First-principles data

formula	space group	case	method	remark	highest zone-center phonon [cm⁻¹]	experimental value
rock-salt NaF	Fm-3m	+1% uniaxial strain along [110]	vdW-DF-cx	without LO-TO splitting	242	unstrained NaF (Fm-3m): highest zone-centre phonon 250.5 cm⁻¹
SbGa7PAs7	Cm	-	MACE-MPA-0 (machine-learned potential)	without LO-TO splitting	318	-